(001)-oriented KAlS2 surface (C2/c), 10.1 Å film by MS-PBEl => ionization energy 5.69 eV
HgAlSCl (P3m1) by OFR2 => hole mass (harmonic mean over directions) 0.726 m_e
Nb10PtAu (P-1) by r²SCAN => density of states within about 0.4 eV of the Fermi level 0.840 states/eV per atom, shear modulus (Hill average) 55.56 GPa, Young's modulus (Hill average) 152.0 GPa, energy of mixing from Nb5Pt and Nb5Au in the C2/m structure 2.577 meV/atom, Poisson's ratio (Hill average) 0.368, longitudinal speed of sound in a polycrystal 5.075 km/s
NaMoO2 (P-1), neutral molybdenum antisite on the sodium site (site 2 of 2), 32-atom cell, from the pure elements by GGA-PBEsol => defect formation energy 6.77 eV
Cs2OsCl4Br2 (I4/mmm), neutral vacant osmium site, 36-atom cell by HSE (remark: doubtful: the run may have ended in a false, metastable or unconverged electronic or spin state) => net spin moment of the cell 7.868 μB, largest spin moment on one atom 2.191 μB
BaPbHf2O6 (Amm2), neutral barium self-interstitial, 30-atom cell, from the pure elements by OFR2 (remark: doubtful: it includes the strain energy of another functional's geometry) => defect formation energy 1.52 eV
Ag25Ge2 (Immm), close pair by OFR2 (remark: doubtful: it includes the strain energy of another functional's geometry) => interaction energy of the pair (negative for attraction) -0.006 eV
Mg2Cd3Se3Te2 (Cm), neutral Te vacancy (next to 1 Cd and 3 Mg), 30-atom cell by r²SCAN => mean outward shift of the defect site's first shell of neighbours -0.434 Å, largest shift of a host atom 1.093 Å
(0001)-oriented elemental manganese surface (R-3m), 9.9 Å film by vdW-DF-cx => computed band gap 0.00 eV; vs measured: bulk Mn (P4132): band gap 0 eV (a metal, no gap)
BaYB12 (Fm-3m) by r²SCAN+SOC => density of states within about 0.4 eV of the Fermi level 0.070 states/eV per atom
MgAg2GeS4 (I-4) by HSEsol => computed widest gap near the Fermi level 2.386 eV, computed gap between filled and empty levels 2.386 eV
BaIn4Ga3 (P4/mmm), rubidium on the barium site, 1 in 4 by HSE12 => density of states within about 0.4 eV of the Fermi level 0.250 states/eV per atom
Y3Pd4Ga4 (C2/m), tin on the gallium site, 1 in 12 by HISS => density of states within about 0.4 eV of the Fermi level 0.417 states/eV per atom
MgPdAuZn5 (C2/m) by PET-MAD-S 1.6 (machine-learned potential) => volume 15.5 Å³/atom
(010)-oriented Zr2Ta3Ge4 surface (P21/c), 3.5 Å film by HSEsol => work function 4.18 eV
(001)-oriented Pt4Cu5 surface (I4/mmm), 3.8 Å film by WC => density of states within about 0.2 eV of the Fermi level 0.967 states/eV per atom
Cu2In3GaTe8 (F222) by MACE-MPA-0 (machine-learned potential) (remark: doubtful: it relaxed to a cell whose proportions differ from the given one's by over 8%) => volume 33.0 Å³/atom
(110)-oriented ZrTi4 surface (I4/m), 13.9 Å film by HSE => density of states within about 0.2 eV of the Fermi level 0.859 states/eV per atom
YPdAs2 (C2/m) by LDA => density of states within about 0.4 eV of the Fermi level 0.638 states/eV per atom
La2NiGaSi2 (Imm2), (010) surface, 6.3 Å film by GGA-PBEsol => mean distance to the nearest neighbour 2.536 Å, distance between the film's outermost nuclei 4.294 Å, shortest distance between two atoms 2.239 Å
ULa2O6 (P-3m1) by MGGAC => computed smallest direct gap 2.470 eV
BaCuGa2 (Cmcm), (110) surface, 7.8 Å film by GGA-PBEsol => surface energy 0.96 J/m2
MnNi4Ge (C2/m) by GGA-PBEsol => longitudinal speed of sound in a polycrystal 5.748 km/s, transverse speed of sound in a polycrystal 2.868 km/s, elastic Debye temperature 430.4 K
CeHg (Pm-3m) by LDA (remark: doubtful: it includes the strain energy of another functional's geometry) => energy of formation -0.26 eV/atom
Al5P3AsSb (R3m) by r²SCAN+rVV10 => mean electron mass 0.33 m_e
Cd5Zn3S8 (P3m1), neutral Zn vacancy (site 3 of 3), 48-atom cell, from the pure elements by SOGGA (remark: doubtful: it includes the strain energy of another functional's geometry) => defect formation energy 4.05 eV
Mg2SiO4 (Cmc21) by DD-RSH-CAM => computed widest gap near the Fermi level 8.877 eV, computed gap between filled and empty levels 8.877 eV; vs measured: Mg2SiO4 (forsterite, olivine, Pnma): band gap 8.8 eV (approximate)
HfAgCuIn (F-43m) by GGA-PBEsol => volume 17.2 Å³/atom
(11-20)-oriented PtSbSe surface (P3m1), 15.5 Å film by BEEF-vdW => density of states within about 0.2 eV of the Fermi level 0.339 states/eV per atom
(100)-oriented Co2NiAl surface (I-4m2), 9.1 Å film by GGA-PBEsol => density of states within about 0.2 eV of the Fermi level 1.130 states/eV per atom, spin polarisation near the Fermi level -61.42 %, largest spin moment on one atom 1.727 μB
YNi2Sb2 (P4/nmm), (100) surface, 8.7 Å film by LDA => work function 4.42 eV
MnHfF6 (Fm-3m), neutral manganese antisite on the hafnium site, 32-atom cell by HISS (remark: doubtful) => computed widest gap near the Fermi level 2.542 eV